{"compound": "AlInO6Sc2", "space_group": "No. 146", "method": "PW91", "remark": "doubtful: it includes the strain energy of another functional's geometry", "enthalpy of formation [eV per atom]": -3.06}
{"compound": "Ge3N4", "space_group": "I-43d", "method": "PET-OMat-S (machine-learned potential)", "enthalpy of formation [eV per atom]": -0.05, "experimental value": "Ge3N4 (phase not stated): formation enthalpy -65.3 kJ/mol (298 K)"}
{"compound": "wurtzite SZn", "system": "started as wurtzite", "method": "DFT-PBE", "enthalpy of formation [eV per atom]": -0.82, "experimental value": "SZn (F-43m): formation enthalpy -206.1 kJ/mol"}
{"compound": "BaCaO6Ti2", "space_group": "No. 25", "method": "r2SCAN+rVV10", "remark": "doubtful: it includes the strain energy of another functional's geometry", "enthalpy of formation [eV per atom]": -3.49}
{"compound": "O8Sn7Zn", "space_group": "No. 8", "method": "DFT-PBE", "remark": "doubtful: it includes the strain energy of another functional's geometry", "enthalpy of formation [eV per atom]": -1.11}
{"compound": "Mn5P3Si", "space_group": "No. 15", "method": "DFT-PBE", "enthalpy of formation [eV per atom]": -0.24}
{"compound": "PS3Y4", "space_group": "No. 221", "method": "DFT-PBE", "enthalpy of formation [eV per atom]": -1.97}
{"compound": "Al3InP4", "space_group": "Amm2", "system": "Ima2 order", "method": "DFT-PBE", "enthalpy of formation [eV per atom]": -0.51}
{"compound": "ordered ZrS1.25Se0.75", "space_group": "No. 156", "method": "PET-OMat-S+D3(BJ) (machine-learned potential)", "enthalpy of formation [eV per atom]": -1.55}
{"compound": "BN2V", "space_group": "No. 187", "method": "rVV10", "remark": "not the ground state", "enthalpy of formation [eV per atom]": 0.03}
{"compound": "hexagonal FeSe", "space_group": "No. 194", "method": "DFT-PBE", "enthalpy of formation [eV per atom]": -0.09, "experimental value": "formation enthalpy -75 kJ/mol (NiAs type, 298 K)"}
{"compound": "Sn3C2Ge", "space_group": "Cmc21", "method": "DFT-PBE", "enthalpy of formation [eV per atom]": 0.80}
{"compound": "Zr3Si3N8", "space_group": "R3", "method": "PET-OMAD-S (machine-learned potential)", "enthalpy of formation [eV per atom]": -1.24}
{"compound": "Rb2Cs2PCl", "space_group": "R-3m", "method": "PET-OMat-S (machine-learned potential)", "enthalpy of formation [eV per atom]": -0.79}
{"compound": "CNNbV", "space_group": "No. 187", "method": "DFT-PBEsol", "enthalpy of formation [eV per atom]": -0.77}
{"compound": "Ba2Hf3O9Sr", "space_group": "No. 123", "method": "DFT-PBEsol", "enthalpy of formation [eV per atom]": -3.51}
{"compound": "ordered Mg0.5Zn0.5O", "space_group": "No. 156", "method": "PBE+D3(BJ)", "enthalpy of formation [eV per atom]": -2.12}
{"compound": "Al2Bi2Li3", "space_group": "No. 12", "method": "DFT-PBEsol", "enthalpy of formation [eV per atom]": -0.21}
{"compound": "ZrHf3O8", "space_group": "C222", "method": "DFT-PBEsol", "remark": "doubtful", "enthalpy of formation [eV per atom]": -3.51}
{"compound": "Al4C4LuY", "space_group": "No. 83", "method": "DFT-r2SCAN", "enthalpy of formation [eV per atom]": 0.07}
{"compound": "Mg3Zn4O7", "space_group": "Cm", "system": "Cm order with 43% unlike pairs", "method": "PBE+D3(BJ)", "remark": "doubtful: it includes the strain energy of another functional's geometry", "enthalpy of formation [eV per atom]": -1.96}
{"compound": "NaZnSb", "space_group": "P4/nmm", "method": "MACE-MPA-0 (machine-learned potential)", "enthalpy of formation [eV per atom]": -0.32}
{"compound": "AgF4Sb", "space_group": "No. 166", "method": "SevenNet-0 (machine-learned potential)", "enthalpy of formation [eV per atom]": -1.81}
{"compound": "MoSe6TaV2", "space_group": "No. 146", "method": "DFT-PBE", "enthalpy of formation [eV per atom]": -0.56}
{"compound": "Ge2Nb", "space_group": "No. 70", "method": "DFT-r2SCAN", "remark": "doubtful: it includes the strain energy of another functional's geometry", "enthalpy of formation [eV per atom]": -0.29, "experimental value": "Ge2Nb (hexagonal, P6222): formation enthalpy -87.1 kJ/mol (298 K, derived from disproportionation temperature and thermodynamic data)"}
{"compound": "BCdNaO3", "space_group": "No. 15", "method": "SevenNet-l3i5+D3(BJ) (machine-learned potential)", "enthalpy of formation [eV per atom]": -1.84}
{"compound": "c-HfO2", "method": "DFT (LDA)", "enthalpy of formation [eV per atom]": -3.98, "experimental value": "HfO2 (phase not stated): formation enthalpy -271.1 kcal/mol (298 K)"}
{"compound": "Zr2TiO6", "space_group": "P-3m1", "method": "MACE-MPA-0 (machine-learned potential)", "enthalpy of formation [eV per atom]": -3.27}
{"compound": "In4NPAs2", "space_group": "R3m", "method": "DFT (LDA)", "remark": "doubtful: it includes the strain energy of another functional's geometry", "enthalpy of formation [eV per atom]": -0.09}
{"compound": "SSeTe2Ti2", "space_group": "No. 156", "method": "PBE+D3(BJ)", "enthalpy of formation [eV per atom]": -0.98}
{"compound": "chalcopyrite CdSnAs2", "space_group": "I-42d", "method": "DFT (LDA)", "enthalpy of formation [eV per atom]": -0.09, "experimental value": "formation enthalpy -60.7 kJ/mol, or -0.157 eV/atom"}
{"compound": "ordered Ge1.5Si1.5N4", "space_group": "No. 174", "method": "DFT (LDA)", "enthalpy of formation [eV per atom]": -0.92}